Simulation summary

Q: What does PBE give for eta-Hf3N2 (+1% uniaxial deformation along [0001])?
A: The density of states within about 0.2 eV of the Fermi level is 0.322 states/eV per atom, the energy relative to the unstrained cell is 1.433 meV/atom and the uniaxial stress, positive in tension is 3.244 GPa.

Task: estimate the PBE result for CrO4W (space group Cmmm).
Answer: net magnetic moment 0.00 μB/atom

Q: What does r2SCAN give for AsMnNaO4 (space group Pnma) (remark: not the ground state)?
A: The net magnetic moment is 0.71 μB/atom.

Q: What does mBJ give for Be2ClLuN2 (space group P-6m2)?
A: The calculated band gap is 2.07 eV.

Q: What does PBEsol give for N3Nb2Ta (space group C2/m) (at 2.5 gigapascals)?
A: The calculated band gap is 0.00 eV.

Task: estimate the PET-OMAD-S+D3(BJ) (machine-learned potential) result for Hf4S2Se8Zr (space group P-3m1) (remark: without LO-TO splitting).
Answer: highest zone-center phonon frequency 309 cm-1

Q: What does PBE give for MoHfCN (space group R3m)?
A: The density of states within about 0.2 eV of the Fermi level is 0.372 states/eV per atom and the mean Fermi velocity is 5.307 10⁵ m/s.

Task: estimate the revTPSS result for O8Ti3V (space group Immm).
Answer: calculated band gap 0.00 eV

Q: What does PBE give for A15 Mo3Pt?
A: The volume is 15.7 Å³/atom.
Experimentally, it has a volume of 15.50 Å³/atom (diffraction).

Q: What does PBE+D3 give for cubic F3KZn (-2% uniaxial deformation along [001])?
A: The energy relative to the unstrained cell is 1.631 meV/atom and the uniaxial stress, positive in tension is -1.931 GPa.

Q: What does PBEsol+D3 give for ferroelectric NNaO2 (-1% uniaxial deformation along [010]) (remark: doubtful)?
A: The hole mass (harmonic mean over directions) is 5.334 m_e.

Task: estimate the r2SCAN+D3(BJ)-ATM result for InGaAl2N4 (space group I-4) (-1.2% uniaxial strain along [100]).
Answer: lowest optical phonon at the zone centre (negative if imaginary) 181.6 cm⁻¹, mean electronic relative permittivity 5.160 and long-wavelength refractive index (mean over directions) 2.272

Q: What does PET-OMat-S+D3(BJ) (machine-learned potential) give for GeTeZr (space group P4/nmm) (-2.4% uniaxial deformation along [001]) (remark: without LO-TO splitting)?
A: The highest zone-center phonon frequency is 250 cm-1.

Task: estimate the PBEsol result for Al3GaN4 (space group Pm-3m) (at 9 gigapascals).
Answer: lattice constant a 4.050 Å, density 5.165 g/cm³, mean distance to the nearest neighbour 2.025 Å, shortest distance from N to its first shell of neighbours 2.025 Å, longest distance from N to its first shell of neighbours 2.025 Å and change in volume -3.221 %

Q: What does PET-OMat-S (machine-learned potential) give for WSiC2 (space group P63mc) (remark: without LO-TO splitting)?
A: The highest zone-center phonon frequency is 759 cm-1.

Task: estimate the MACE-MPA-0 (machine-learned potential) result for ZrTiGe2Si2 (space group P2) (-1% biaxial strain in the (001) plane).
Answer: volume 15.9 Å³/atom

Task: estimate the PBEsol result for AgCuIn5Sn (space group P4mm) (remark: doubtful).
Answer: density of states within about 0.2 eV of the Fermi level 0.348 states/eV per atom

Task: estimate the PET-OMat-S (machine-learned potential) result for wurtzite CdSe (space group P63mc) (+1.5% shear strain between [11-20] and [1-100]) (remark: without LO-TO splitting).
Answer: highest zone-center phonon frequency 174 cm-1

Q: What does PET-OMat-S (machine-learned potential) give for MgMnOSe (space group Pm) (under biaxial strain of +2% in the (010) plane, other dimensions fixed)?
A: The energy relative to the unstrained cell is 6.939 meV/atom and the mean in-plane stress, positive in tension is 3.356 GPa.

Q: What does PBE give for AsGa3PSb (space group P3m1)?
A: The volume is 24.8 Å³/atom.

Task: estimate the LAK result for NTi.
Answer: volume 9.8 Å³/atom
In the lab, it shows a volume of 9.49 Å³/atom (diffraction).

Q: What does PBEsol give for O2Zr (space group C2/m)?
A: The volume is 14.7 Å³/atom.
In experiments on O2Zr (P21/c), the volume is 11.74 Å³/atom (diffraction).

Q: What does rigid-ion Morse (force field) give for α-quartz GeO2 (space group P3221)?
A: The shear modulus (Hill average) is 21.39 GPa, the Young's modulus (Hill average) is 37.16 GPa, the elastic constant C11 is 49.53 GPa, the elastic constant C12 is -11.12 GPa, the elastic constant C13 is -6.24 GPa and the elastic constant C33 is 36.85 GPa.
Experiment gives it a C11 of 68.1 GPa (single crystal, Brillouin scattering), a C12 of 25.1 GPa (single crystal, Brillouin scattering), a C13 of 32 GPa (single crystal, Brillouin scattering) and a C33 of 118 GPa (single crystal, Brillouin scattering). Experiment gives GeO2 (amorphous) a Young's modulus of 43.1 GPa. Experiment gives GeO2 (amorphous, vitreous) a shear modulus of 18.1 GPa (298 K).

Q: What does r2SCAN give for Hf2S (space group P63/mmc) (remark: doubtful: the average over energy may be far from the value at the Fermi level itself, and can even change the other way)?
A: The density of states within about 0.2 eV of the Fermi level is 0.363 states/eV per atom.

Q: What does PBEsol give for BaTi2HfO6 (space group R32) (at 6 GPa)?
A: The net magnetic moment is 0.12 μB/atom.

Q: What does PBE+D3(BJ) give for tetradymite-type Sb2SeTe2 (+1.2% uniaxial deformation along [0001])?
A: The energy relative to the unstrained cell is 0.442 meV/atom and the uniaxial stress, positive in tension is 0.408 GPa.

Task: estimate the HSE03 result for Hf3O8Zr (space group P2/m) (at the lattice parameters of ZrTi3O8).
Answer: calculated smallest direct gap 5.630 eV

Q: What does PBEsol give for HfN5Ti2Zr2 (space group R3m) (under biaxial strain of +0.75% in the (0001) plane) (remark: doubtful)?
A: The energy relative to the unstrained cell is 1.820 meV/atom.

Q: What does PBEsol give for Cu3Rh (space group Cmme)?
A: The density is 9.968 g/cm³, the mean distance to the nearest neighbour is 2.473 Å, the lattice constant a is 2.652 Å, the lattice constant b is 4.338 Å, the lattice constant c is 17.00 Å and the mean distance from the Rh site to its 14 nearest neighbours is 2.743 Å.

Task: estimate the PET-MAD-S 1.6 (machine-learned potential) result for Cl8Li6Mg Suzuki phase.
Answer: shear modulus (Hill average) 20.07 GPa, Young's modulus (Hill average) 49.41 GPa, elastic constant C11 53.03 GPa, elastic constant C12 19.44 GPa and elastic constant C44 22.60 GPa

Task: estimate the PBEsol result for an isolated sheet of GaInS2 (remark: doubtful).
Answer: electron affinity 4.15 eV

Q: What does r2SCAN give for Mg2Zn3Se5 (space group R3m) (on the lattice of Mg2Zn3S5)?
A: The calculated smallest direct gap is 2.808 eV.